crystal & space group & case & experiment & functional & remark & result \\
\hline
Si$_{2}$CGe & #42 & -2.4% axial strain in the [001] direction & - & r²SCAN & - & mean atomic volume 16 Å3/atom \\
L12 NbRu$_{3}$ & - & +1% axial strain in the [001] direction & - & LDA & - & electronic density of states near the Fermi level (within about 0.2 eV) 1.048 states/eV per atom; mean magnitude of the group velocity on the Fermi surface 5.058 10⁵ m/s; E(ε) − E(0) 1.143 meV atom⁻¹; stress along the uniaxial loading direction (positive for tension) 2.639 GPa \\
Ca$_{2}$Ga$_{2}$S$_{5}$ & #164 & - & - & rVV10 & - & directionally averaged hole effective mass (harmonic mean) 0.645 m₀; G$_{VRH}$ 21.31 GPa; isotropic Young's modulus in the Voigt–Reuss–Hill (VRH) scheme 54.77 GPa; C$_{11}$ 86.25 GPa; C$_{12}$ 34.49 GPa \\
HfZr5In3N3 & Cm & - & - & PET-OMat-S (machine-learned potential) & - & wavenumber of the lowest-lying optical phonon at the Brillouin zone centre (negative if imaginary) 79.47 1/cm \\
NbOsP & F-43m & - & - & GGA-PBEsol & - & bulk modulus K 227 GPa \\
In$_{2}$AlAsSb$_{2}$ & #156 & biaxial ε$_{∥}$ = -1%, (0001) plane & - & HSE & - & mean atomic volume 30 Å3/atom \\
AgIn$_{2}$SbTe$_{2}$ & #119 & - & - & GGA-PBEsol & - & ΔE$_{f}$ -0.2 eV/atom \\
LaRh$_{2}$B$_{2}$O & #139 & - & - & r2SCAN-L & - & electronic density of states near the Fermi level (within about 0.2 eV) 0.358 states/eV per atom \\
Cs$_{3}$Na$_{3}$P$_{2}$ & #166 & - & - & v2-sregTM & - & effective mass of electrons 0.18 m₀ \\
V$_{2}$In$_{3}$ & #12 & - & - & r²SCAN & - & ΔE$_{f}$ 0.1 eV/atom \\
V$_{2}$Al$_{3}$ & #12 & -2% axial strain in the [001] direction & - & PET-OMAD-S (machine-learned potential) & - & wavenumber of the lowest-lying optical phonon at the Brillouin zone centre (negative if imaginary) 207.3 1/cm \\
Na2SiTeO6 & R3 & - & - & SevenNet-0 (machine-learned potential) & - & bulk modulus K 87 GPa \\
WRuAg2 & Ama2 & - & - & HSE03+SOC & - & calculated energy band gap 0.0 eV \\
Y2PtAl & Amm2 & - & - & GGA-PBEsol & - & ν$_{VRH}$ 0.376; polycrystalline P-wave velocity 3.966 km s⁻¹; transverse acoustic velocity v$_{T}$ in polycrystalline form 1.770 km s⁻¹; Debye temperature derived from elastic moduli 209.3 K \\
Ti$_{8}$Mo$_{2}$NiPt & #139 & biaxial ε$_{∥}$ = +1.5%, (100) plane & - & GGA-PBEsol & - & electronic density of states near the Fermi level (within about 0.4 eV) 1.290 states/eV per atom; E(ε) − E(0) 4.186 meV atom⁻¹; half-trace of the in-plane stress tensor (compression negative) 2.796 GPa \\
GaAl$_{5}$P$_{5}$As & #8 & biaxial ε$_{∥}$ = +2%, (001) plane & - & GFN1-xTB (tight binding) & - & mean atomic volume 22 Å3/atom \\
Ba4La2AlInO2 & I4/mmm & - & - & r²SCAN & - & ΔE$_{f}$ -1.3 eV/atom \\
GaBiO4 & Cmmm & +2.25% shear strain between [100] and [001] & - & r²SCAN & - & E(ε) − E(0) 1.183 meV atom⁻¹; shear stress τ 1.435 GPa \\
MgCdZn2S4 & R3m & -1.2% uniaxial strain along [11-20] & - & GGA-PBEsol & - & mean atomic volume 21 Å3/atom \\
PtPbBiO$_{6}$ & #149 & biaxial ε$_{∥}$ = +1.2%, (0001) plane & - & HSE & without LO-TO splitting & highest Γ-point phonon frequency 578 1/cm \\
Fe$_{3}$MnB$_{2}$ & #42 & - & - & HISS & - & electronic density of states near the Fermi level (within about 0.4 eV) 0.273 states/eV per atom; spin polarization ratio near the Fermi energy -19.80 %; maximum spin magnetic moment on a single atom 3.658 μB \\
alpha-ZnP$_{2}$ & - & biaxial ε$_{∥}$ = +3%, (001) plane & - & r²SCAN & - & ε$_{zz}$ (z normal to the (001) plane) -2.128 % \\
Al$_{3}$GaPAsSb$_{2}$ & #38 & - & - & HSE & - & calculated energy band gap 1.0 eV \\
GaAlNP & #156 & -2.25% axial strain in the [11-20] direction & - & LDA & - & mean atomic volume 15 Å3/atom \\
TaVSn$_{2}$ & #107 & P = 2 GPa & - & GGA-PBEsol & - & wavenumber of the lowest-lying optical phonon at the Brillouin zone centre (negative if imaginary) 69.49 1/cm \\
C15 YbCo$_{2}$ & - & - & volume 15.04 Å³/atom (diffraction) & r²SCAN & - & mean atomic volume 15 Å3/atom \\
Zn$_{2}$GeSiSb$_{3}$As & #1 & - & - & HSE & - & calculated min. direct gap 0.873 eV \\
Sr4AgAs & P2/m & - & - & rVV10 & - & calculated energy band gap 0.0 eV \\
Hf3TiRh4P4 & P-43m & on the lattice of Hf3TiRh4As4 & - & PET-OMat-S (machine-learned potential) & without LO-TO splitting & highest Γ-point phonon frequency 274 1/cm \\
Ta2ZnAl & Amm2 & +2% biaxial strain in the (001) plane & - & r²SCAN & - & mean atomic volume 17 Å3/atom \\
Sn3ZnO4 & Amm2 & - & - & rVV10 & - & mean atomic volume 18 Å3/atom \\
LaNb2Al4 & I4/mmm & - & - & r²SCAN & - & calculated energy band gap 0.0 eV \\